First-principles data

1. ordered Sn0.1Ge0.9 (space group R3m, rhombohedral): MACE-MPA-0 (machine-learned potential) elastic stiffness coefficient c44 31.01 GPa, ν_VRH 0.281, calculated Vickers hardness (empirical relation) 5.315 GPa, longitudinal acoustic velocity (polycrystalline average) 4.695 km/s, polycrystalline transverse sound velocity 2.592 km/s, θD from elastic constants 296.1 K
2. CaPCl (space group I4mm): optB88-vdW minimum optical phonon frequency ω_min at the Γ point (imaginary modes negative) -118.2 1/cm
3. rock-salt GaAs (space group Fm-3m, cubic): PET-OMAD-S (machine-learned potential) bulk modulus 76 GPa; vs experimental value: GaAs (F-43m): bulk modulus 76.9 GPa (extrapolated to 0 K)
4. NaBiTiSnO6 (space group R3, rhombohedral), uniaxial strain ∥ [11-20]: -3%, transverse dimensions constant: GGA-PBEsol ⟨dNN⟩ 2.026 Å, minimum first-shell distance around Sn 2.008 Å, longest Sn bond length in the first coordination shell 2.104 Å
5. MgHg2ZnS4 (space group P3m1): HSE06@PBE calculated bandgap 1.2 eV
6. L12 Au3Cu, +1.5% biaxial strain parallel to (001): PBEsol+D3(BJ) cell volume per atom 16 Å^3/atom; vs experimental value: unstrained Au3Cu (Pm-3m): volume 17.07 Å³/atom (diffraction)
7. Sc4Fe2InAl (space group Pmmm), +2.4% biaxial strain in the (010) plane, other dimensions held: GGA-PBE E_strain 12.79 meV atom⁻¹, ⟨σ∥⟩ (tension positive) 4.542 GPa
8. Ge: WC cell volume per atom 23 Å^3/atom; vs experimental value: volume 22.64 Å³/atom (298 K, diffraction)
9. AgCuGa2Se4 (space group I-4, tetragonal), -0.75% axial strain in the [110] direction: GGA-PBEsol cell volume per atom 23 Å^3/atom
10. ordered WSe1.5Te0.5 (space group P3m1, trigonal), ordered P3m1 structure with 24% unlike-atom pairs: PBE+D3(BJ) cell volume per atom 21 Å^3/atom
11. TiNbCuAl5 (space group P4/mmm, tetragonal), -1% biaxial strain parallel to (001): r²SCAN mean density of states in a window of roughly ±0.2 eV centred on EF 0.632 states/eV per atom, E_strain 2.793 meV atom⁻¹, ⟨σ∥⟩ (tension positive) -3.026 GPa
12. ScGaAl2O6 (space group R3, rhombohedral), under biaxial strain of +4.5% in the (0001) plane, other dimensions fixed: GGA-PBE (remark: without LO-TO splitting) highest optical phonon frequency at Γ 597 1/cm
13. fluorite CaF2: GW (G0W0 from PBE) calculated bandgap 10.6 eV; vs experimental value: band gap 12.0 eV (approximate value)
14. CoSiC (space group F-43m, cubic): GGA-PBEsol mass per unit volume 5.408 g/cc, ⟨dNN⟩ 2.145 Å, a-axis length 4.955 Å, ⟨dNN⟩ (Co site, 8-fold coordination) 2.145 Å
15. RuNiSi4 (space group R-3m, rhombohedral), under 6 GPa pressure: r²SCAN cell volume per atom 13 Å^3/atom
16. AgCuO (space group Cmcm), -1.5% biaxial strain in the (100) plane: PET-OMat-S (machine-learned potential) cell volume per atom 14 Å^3/atom
17. 1T-WS2, under 0.5 GPa pressure: DFT-LDA mean density of states in a window of roughly ±0.2 eV centred on EF 0.375 states/eV per atom, average Fermi velocity 4.478 10⁵ m/s
18. SbFeO3 (space group R3c, rhombohedral): PBE+U electron band mass 3.09 m₀
19. VSSe, sheet, on the lattice of TiSSe: HSE magnetic moment per atom 0.3 μB/atom
20. Na2LiAlH6 (space group Fm-3m), +2% uniaxial strain along [110], other dimensions held: GGA-PBE electron band mass 0.54 m₀
21. Hg3Ni3B4O12 (space group R3, rhombohedral): PBE+U cell volume per atom 13 Å^3/atom
22. Sr2NbSnO6 (space group P4/mmm, tetragonal), under 2.5 GPa pressure: GGA-PBEsol a-axis length 5.711 Å, length of lattice vector c 4.022 Å, mass per unit volume 6.112 g/cc, ⟨dNN⟩ 2.178 Å, ⟨dNN⟩ (Nb site, 6-fold coordination) 2.010 Å
23. SrFeNO2 (space group P4/mmm, tetragonal), under 2.5 GPa pressure: GGA-PBEsol cell volume per atom 11 Å^3/atom
24. Ba3ZrNb2O9 (space group P-3m1): GGA-PBE mean density of states in a window of roughly ±0.4 eV centred on EF 0.228 states/eV per atom